Simulation summary

At the HSE06 hybrid DFT level, LaTlSTe (R3m) shows a calculated smallest direct gap of 2.840 eV.

According to r2SCAN meta-GGA, Sn2GeC9 (P3m1) (remark: without LO-TO splitting) has a top optical phonon of 1178 cm⁻¹.

At the DFT (PBEsol) level, BeHgS2 (Pmn21) (remark: doubtful) shows a static permittivity of 13.

At the r2SCAN meta-GGA level, PbLa2SnO6 (R3) shows an elastic constant C13 of 73.81 GPa, an elastic constant C33 of 72.37 GPa, an elastic constant C44 of 40.34 GPa, a Poisson's ratio (Hill average) of 0.334, a longitudinal speed of sound in a polycrystal of 4.399 km/s and a transverse speed of sound in a polycrystal of 2.196 km/s.

According to PET-OMAD-S (machine-learned potential), scheelite VScO4 has a volume of 10 Å³ per atom. Measurements on VScO4 (I41/amd) find a volume of 11.72 Å³/atom (diffraction).

At the LDA (VWN) level, Al2Ni (Cmcm) shows a density of states within about 0.2 eV of the Fermi level of 0.429 states/eV per atom.

According to optB88-vdW, LaTiC (Pmmn) (on the lattice of LaScC) has a density of states within about 0.2 eV of the Fermi level of 1.092 states/eV per atom.

At the DFT (PBEsol) level, Bi3AuFe (P21/m) shows a net moment of 0.3 μB per atom.

At the PET-MAD-S 1.6+D3(BJ) (machine-learned potential) level, La2YAlO6 (R-3) shows a volume of 13 Å³ per atom.

At the DFT (PBEsol) level, Co2VTiP2 (P-4m2) shows an energy of formation of -0.8 eV per atom.

According to r2SCAN meta-GGA, Al5CuTi2 (Cmmm) has a density of 4.099 g/cm³, a mean distance to the nearest neighbour of 2.697 Å, a lattice constant a of 7.673 Å, a lattice constant b of 7.927 Å, a lattice constant c of 3.918 Å and a mean distance from the Cu site to its 12 nearest neighbours of 2.755 Å.

At the AM05 level, CuAu4Si (P4/mmm) shows an energy of formation of 0.0 eV per atom.

At the MACE-MPA-0 (machine-learned potential) level, ZrHf2N (Cmmm) shows a volume of 18 Å³ per atom.

According to MACE-MPA-0 (machine-learned potential), Al2BiLaO6 (R3) ((0001) plane strained biaxially by +1%) has a volume of 12 Å³ per atom.

At the HSE06 hybrid DFT level, Sn2RbCsO3 (R-3m) ((10-10) plane strained biaxially by -1.6%) shows a lowest optical phonon at the zone centre (negative if imaginary) of 47.62 cm⁻¹.

At the vdW-DF2 level, CdNaI3 (C2/m) shows a volume of 40 Å³ per atom.

At the r2SCAN meta-GGA level, orthorhombic perovskite GaLaO3 (+4.5% [001]/[010] shear strain) shows an energy relative to the unstrained cell of 7.795 meV/atom and a shear stress of 4.684 GPa.

According to PET-OMAD-S (machine-learned potential), PdBaSi2 (R-3m) has an energy of formation of -0.7 eV per atom.

According to r2SCAN+rVV10, Cd2BaTl2O4 (C2/m) has a calculated smallest direct gap of 1.435 eV.

According to r2SCAN meta-GGA, LaTaGe (P4/nmm) has a density of states within about 0.2 eV of the Fermi level of 0.654 states/eV per atom, a Drude plasma energy (mean over directions) of 2.912 eV, a Drude plasma energy (in the basal plane) of 3.232 eV, a Drude plasma energy (along c) of 2.135 eV, a resistivity times mean free path, ρλ (mean over directions) of 22.34 10⁻¹⁶ Ω m² and a resistivity times mean free path, ρλ (in the basal plane) of 18.66 10⁻¹⁶ Ω m².

According to DFT (PBEsol), Ag3C3N3TeS2 (Cm) (remark: doubtful: it relaxed to a cell whose proportions differ from the given one's by over 8%) has a static permittivity of 6.

According to PET-OMAD-S (machine-learned potential), TaNbAsBi (Pc) (remark: without LO-TO splitting) has a top optical phonon of 264 cm⁻¹.

According to HSE06 hybrid DFT, full-Heusler Co2MnSi ((110) plane strained biaxially by +3%) has a lowest optical phonon at the zone centre (negative if imaginary) of 239.4 cm⁻¹.

At the DFT-LDA level, rhombohedral Bi (R-3m) shows a lowest optical phonon at the zone centre (negative if imaginary) of 63.18 cm⁻¹.

According to r2SCAN meta-GGA, Lu2AsBi (R-3m) has a lowest optical phonon at the zone centre (negative if imaginary) of 84.59 cm⁻¹.

According to DFT-LDA, W2RuNi (P4/mmm) has a volume of 14 Å³ per atom.

According to DFT (PBEsol), ordered PbGe0.75Sn0.25 (P3m1) has a lowest optical phonon at the zone centre (negative if imaginary) of 12.16 cm⁻¹.

According to HSE06 hybrid DFT, Al2Cs2P2S (C2/m) ((001) plane strained biaxially by -2%) (remark: without LO-TO splitting) has a top optical phonon of 461 cm⁻¹.

According to DFT (PBEsol), Mo2VNb (Fm-3m) has an elastic Debye temperature of 404.9 K.

According to HSE06 hybrid DFT, BaAs3 (P21/c) has an energy of formation of -0.7 eV per atom.

According to HSE06 hybrid DFT, TlBiF6 (R-3) has a calculated smallest direct gap of 4.364 eV.

At the MS1 level, KCuH2 (I-42d) shows an energy of formation of -0.1 eV per atom.